1. Y₃GeTe₂ (space group P3̄m1, #164): r²SCAN+SOC (remark: doubtful: it includes the strain energy of another functional's geometry) formation energy -1.48 eV/atom
2. IrTa (space group Pmma, #51), Ta-site Nb (site 2 of 2), 8.33% Nb-doped: HSE density of states within about 0.4 eV of the Fermi level 0.577 states/eV per atom
3. (112̄0)-oriented AgPdPtB surface (space group R3m, #160), 7.7 Å thin film: r²SCAN+SOC density of states within about 0.2 eV of the Fermi level 0.296 states/eV per atom
4. SrLiP (space group Pnma, #62): GGA-PBEsol hole mass (harmonic mean over directions) 0.363 m_e, shear modulus (Hill average) 31.84 GPa, Young's modulus (Hill average) 77.55 GPa, highest zone-centre vibration of the computed cell 379.2 cm⁻¹, Poisson's ratio (Hill average) 0.218, longitudinal speed of sound in a polycrystal 5.167 km/s
5. GdSI (space group Pmmn, #59): HSE06+D3(BJ) (remark: doubtful) electron effective mass 0.70 m_e
6. B20 AlPt, Pt-site vanadium, 1/16 substitution: HSE density of states within about 0.4 eV of the Fermi level 0.138 states/eV per atom, spin polarisation near the Fermi level 8.84 %, net spin moment of the cell 3.152 μB, largest spin moment on one atom 2.477 μB
7. BiAu₃Sr₄ (space group I4/mmm, #139), Au-site Pd (site 1 of 2), 1/15 substitution: r²SCAN lattice constant a 5.542 Å, lattice constant c 15.40 Å, mean distance from the doped site to its 8 nearest neighbours 3.351 Å, change in volume per atom -0.331 %
8. Ca4PdAg (space group P4/mmm): rev-vdW-DF2 density of states within about 0.4 eV of the Fermi level 0.569 states/eV per atom
9. InScO3 (space group R3m), (11-20) surface, 5.1 Å film: GGA-PBEsol theoretical smallest direct gap 2.125 eV
10. (100)-oriented Hg₃SSe₂ surface (space group Cmc2₁, #36), 12.8 Å thin film: GGA-PBEsol surface energy 0.17 J/m2
11. Co₃RbO₆, film with its surfaces parallel to the (010) planes, thickness t ≈ 13 Å (ordered-cell indices), Rh substitution at the outermost Co sites: HSE12 magnetic moment 0.20 μB/atom
12. (110)-oriented BiTeS surface (space group C2/m, #12), 8.2 Å thin film: r²SCAN electron affinity 4.21 eV
13. Rh₃W (space group P6₃/mmc, #194), Rh-site Nb, 1/18 substitution: HSE density of states within about 0.4 eV of the Fermi level 0.525 states/eV per atom
14. Hf₂C (space group Fd3̄m, #227), Hf-site Ti, 1/32 substitution: r²SCAN0 theoretical widest gap near the Fermi level 0.921 eV, theoretical gap between filled and empty levels 0.921 eV
15. Al₂Cu₃Ti₅ (space group P3m1, #156), neutral Al-on-Ti antisite defect (site 4 of 5), 40-atom supercell, elemental reference states: GGA-PBEsol formation energy -0.85 eV
16. Nb₄Hf₂CN₅ (space group P3m1, #156), neutral missing Hf atom (next to 3 C and 3 N), 48-atom supercell, elemental reference states: r²SCAN+SOC formation energy 4.12 eV
17. ZrSHCl (space group R3m), neutral Cl interstitial, 28-atom cell: LDA (remark: doubtful) net spin moment of the cell 0.000 μB, largest spin moment on one atom 0.000 μB
18. ZnPdSr₂ (space group R3m, #160), neutral Zn interstitial, supercell size: 28 atoms: r²SCAN largest shift of a host atom 0.046 Å
19. SbTeBr (space group P3m1, #156), two-dimensional crystal, 2 monolayers: LAK electron effective mass 0.22 m_e
20. (100)-oriented CuPt₂ surface (space group Cmcm, #63), 7.5 Å thin film: r²SCAN mean distance to the nearest neighbour 2.615 Å, distance between the film's outermost nuclei 5.623 Å, shortest distance between two atoms 2.597 Å
21. Cu2ZnSnS4 (space group I-42m), Mn substituting for Sn, 1 in 4: B3LYP theoretical widest gap near the Fermi level 0.724 eV, theoretical gap between filled and empty levels 0.000 eV, net spin moment of the cell 3 μB, largest spin moment on one atom 3.972 μB
22. RaSrNiWO6 (space group F-43m), N substituting for O, 1 in 24: HSE (remark: not the ground state; doubtful: the moment doesn't fit the electron count, so bands are partly filled on this k-mesh) theoretical widest gap near the Fermi level 2.659 eV, theoretical gap between filled and empty levels 0.000 eV, net spin moment of the cell 8 μB, largest spin moment on one atom 1.781 μB
23. Cs2TeCl4I2 (space group I4/mmm): HSE volume 39.4 Å³/atom
24. (010)-oriented Mo₃GeSi₅ surface (space group Imm2, #44), 9.6 Å thin film: HSE density of states within about 0.2 eV of the Fermi level 0.351 states/eV per atom
25. Sn₄Mn₄YLa₂ (space group Immm, #71): HSE (remark: not the ground state; doubtful: it includes the strain energy of another functional's geometry) energy of mixing from La3Mn4Sn4 and Y3Mn4Sn4 in the Immm structure 16.87 meV/atom
26. (101)-oriented Au₂Pd₃Pt surface (space group P4/mmm, #123), 13.6 Å thin film: GGA-PBEsol surface energy 1.73 J/m2
27. BiF2Cl, (001) film, about 14 Å thick (on the ordered crystal's own axes), with H for the outermost F: MS-B86bl ionization potential 5.85 eV
28. Y7Sc7Te2Se12 (space group R3), far pair: TM (remark: doubtful: it includes the strain energy of another functional's geometry) interaction energy of the pair (negative for attraction) -0.064 eV
29. GaB2P2Sb (space group P3m1), (11-20) surface, 9.0 Å film: r²SCAN+D4 theoretical band gap 0.47 eV
30. Au₃Ag₉Pd₂Mg₂ (space group Amm2, #38): PET-OMat-S (machine-learned potential) bulk modulus 99 GPa
31. Ba2InGa3Ge4 (space group P-4m2): r²SCAN lattice constant a 4.877 Å, lattice constant c 10.10 Å
32. monoclinic CsSnCl3 (space group P21/c), (001) surface, 15.3 Å film: LDA ionization potential 6.13 eV [experiment: CsSnCl3 (Pm-3m): ionisation energy = 6.44 eV (film, UPS aligned with DFT DOS)]